Simulation summary

crystal; space group; system; theory; result; expt.
theta-Al₂Cu(101) surface; I4/mcm, No. 140; 7.6-Å-thick slab; GGA-PBE; "mean distance to the nearest neighbour 2.517 Å; distance between the film's outermost nuclei 6.284 Å; shortest distance between two atoms 2.453 Å"; -
WMoGe₂Si₂; P4mm, No. 99; neutral Si vacancy (V_Si) (next to 5 Ge, 4 Mo and 1 W), supercell size: 24 atoms; GGA-PBEsol; "mean outward shift of the defect site's first shell of neighbours -0.033 Å; largest shift of a host atom 0.195 Å"; -
monoclinic AlGaO₃; C2/m, No. 12; -; GGA-PBEsol; calculated band gap 2.96 eV; AlGaO3 (alloy, R-3c): band gap 6.45 eV (film, XPS energy-loss onset)
Nb₅Te₄; I4/m, No. 87; neutral interstitial Te (Teᵢ), supercell size: 27 atoms; GGA-PBEsol; largest shift of a host atom 0.473 Å; -